DFT (r2SCAN) predicts that SrBeSiO(BO3)2 (R3, rhombohedral) has an atomic volume of 12.7 Å3/atom.

r2SCAN+rVV10 predicts that DySb2AsSe6 (P21/m, monoclinic) has an atomic volume of 26.3 Å3/atom.

DFT (r2SCAN) gives MgNiRhAl5 (P31m) an atomic volume of 15.0 Å3/atom.

DFT (r2SCAN) gives K2MgTiSi2 (P-4m2, tetragonal) an atomic volume of 26.8 Å3/atom.

DFT (r2SCAN) gives NbV2 (P63/mmc) an atomic volume of 15.1 Å3/atom.

hybrid DFT (HSE06) gives RhIrTeO6 (P42nm) an atomic volume of 10.8 Å3/atom.

r2SCAN+rVV10 predicts that Nb2O3F3 (I213, cubic) has an atomic volume of 15.5 Å3/atom.

r2SCAN+D4 predicts that BiSbO3 (Pnma, orthorhombic) has an atomic volume of 17.3 Å3/atom.

DFT (r2SCAN) predicts that CuScO2 (Pna21, orthorhombic) has an atomic volume of 12.8 Å3/atom. In the lab, CuScO2 (P63/mmc) shows a volume of 12.78 Å³/atom (200 K, diffraction).

DFT (r2SCAN) predicts that hexagonal SrNiO3 has an atomic volume of 11.9 Å3/atom.

DFT (r2SCAN) gives KBaBiWO6 (Cm, monoclinic) an atomic volume of 15.3 Å3/atom.

r2SCAN+rVV10 predicts that TlSbSiO5 (R-3, rhombohedral) has an atomic volume of 16.1 Å3/atom.

r2SCAN+U predicts that kusachiite (Bi2CuO4) has an atomic volume of 15.1 Å3/atom. When it is measured, the volume is 15.03 Å³/atom (290 K, diffraction).

r2SCAN+rVV10 predicts that CaYbCdSb2 (Cmc21) has an atomic volume of 28.6 Å3/atom.

DFT (r2SCAN) gives Mg3WN4 (Pmn21, orthorhombic) an atomic volume of 12.8 Å3/atom.

DFT (r2SCAN) predicts that PdAg6Sn4Si6As12 (I-43m, cubic) has an atomic volume of 22.9 Å3/atom.